With TASK, we obtain for CdCrSi4O10 [P4/ncc] a largest on-site spin moment of 3.810 μB.
Calculations on MnPb4 [Fmmm] (+1% biaxial strain in the (001) plane) with GGA-PBEsol (remark: not the ground state) yield a largest on-site spin moment of 3.427 μB, a strain-induced change in total energy of 1.767 meV/atom and a mean in-plane stress (negative in compression) of 1.091 GPa.
Calculations on Fe$_{7}$InN$_{2}$ [Fm$\bar{3}$m, #225] with HISS yield a largest on-site spin moment of 3.071 μB.
In experiments on NiF2 (P42/mnm), the ordered moment is 1.99 μB (for Ni, at a low temperature). With GGA-PBEsol, we obtain for PdF2-type NiF$_{2}$ (up-up-down-down magnetic structure) a largest on-site spin moment of 1.611 μB and a ΔE with respect to the FM-start solution of -47.36 meV per Ni atom.
Calculations on Na$_{2}$HgMnCl$_{6}$ [R3, #146] with GGA-PBEsol yield a largest on-site spin moment of 4.357 μB, an E$_{MCA}$ (positive: easy axis, negative: easy plane) of -0.004 meV/atom, a magnetocrystalline anisotropy energy density (positive for an easy axis) of -0.030 MJ/m³ and a local orbital moment on the most magnetic species of 0.002 μB.
With PBEsol+SOC, we obtain for K$_{2}$MnBr$_{4}$ [I4/mmm, #139] (in the Rb$_{2}$MnBr$_{4}$ lattice) a largest on-site spin moment of 4.428 μB and a maximum magnitude of the site-projected orbital moment of 0.008 μB.
When Ni2GeO4 (cubic, Fd-3m) at ambient pressure is measured, the ordered moment is 2.2 μB (for Ni, 4.2 K). With WC, we obtain for spinel Ni$_{2}$GeO$_{4}$ (under 2.5 GPa pressure) a largest on-site spin moment of 1.574 μB.
With DFT-LDA, we obtain for Fe$_{3}$PtSi$_{4}$ [R3, #146] a largest on-site spin moment of 0.668 μB.
Calculations on MnSn$_{2}$TaO$_{8}$ [Immm, #71] with HSE06 hybrid DFT yield a largest on-site spin moment of 3.531 μB.
Experiment gives Ba2LaRuO6 (P-1) an ordered moment of 1.96 μB (powder, for Ru, neutron diffraction). With GGA-PBEsol, we obtain for triclinic Ba2LaRuO6 [#2] (remark: doubtful: differences from other cells or methods may come from unequal k-meshes, smearings or other settings) a largest on-site spin moment of 1.498 μB.
Calculations on Cd$_{3}$MnS$_{3}$Se [Amm2, #38] (+2% (001) biaxial strain) with TASK yield a largest on-site spin moment of 4.450 μB.
Calculations on Mo4GaTe4Se4 [F-43m] (-1.5% biaxial strain in the (001) plane) with HSE06 hybrid DFT yield a largest on-site spin moment of 0.236 μB.
Calculations on CuTaVO$_{6}$ [P$\bar{1}$, #2] (P$\bar{1}$ chemical order, 67% hetero-pairs) with HSE06 hybrid DFT (remark: not the ground state) yield a largest on-site spin moment of 0.763 μB.
With DFT-LDA, we obtain for Ni$_{4}$SnSiO$_{8}$ [F$\bar{4}$3m, #216] (moments at tetrahedral angles) a largest on-site spin moment of 1.480 μB and a ΔE with respect to the FM-start solution of 21.88 meV per Ni atom.
Calculations on YCoF$_{6}$ [R$\bar{3}$, #148] with HSE06 hybrid DFT yield a largest on-site spin moment of 3.340 μB.
With DFT-LDA, we obtain for C$_{14}$H$_{12}$CoN$_{2}$O$_{10}$ [P$\bar{1}$, #2] a largest on-site spin moment of 2.557 μB.
Calculations on SrCrF$_{6}$ [R$\bar{3}$m, #166] with LDA+SOC yield a largest on-site spin moment of 1.868 μB and a maximum magnitude of the site-projected orbital moment of 0.148 μB.
With r2SCANh, we obtain for K$_{2}$PdCu$_{2}$Cl$_{8}$ [C2/m, #12] a largest on-site spin moment of 0.617 μB.
Calculations on C$_{10}$H$_{24}$Cu$_{2}$N$_{4}$O$_{8}$ [P$\bar{1}$, #2] (under 4 GPa pressure) with TPSS (remark: not the ground state) yield a largest on-site spin moment of 0.000 μB.
With GGA-PBEsol, we obtain for Bi$_{2}$Mo$_{2}$O$_{7}$ [Fd$\bar{3}$m, #227] a largest on-site spin moment of 1.598 μB.
With HSE06 hybrid DFT, we obtain for Fe$_{6}$Ga$_{2}$N [P4/mmm, #123] (+0.8% (001) biaxial strain) a largest on-site spin moment of 2.870 μB.
With GGA-PBEsol, we obtain for Li14Mn2O9 [P-3] (+1% biaxial strain in the (0001) plane) a largest on-site spin moment of 3.792 μB, a strain-induced change in total energy of 0.802 meV/atom and a mean in-plane stress (negative in compression) of 1.379 GPa.
Calculations on UCo$_{2}$Ni$_{2}$Pb [Imm2, #44] with BEEF-vdW yield a largest on-site spin moment of 0.000 μB.
Experiment gives ScFeO3 (R3c) an ordered moment of 3.71 μB (for Fe, roughly, at 5 K). Calculations on ScFeO3 [P4mm] with DFT-LDA yield a largest on-site spin moment of 3.691 μB.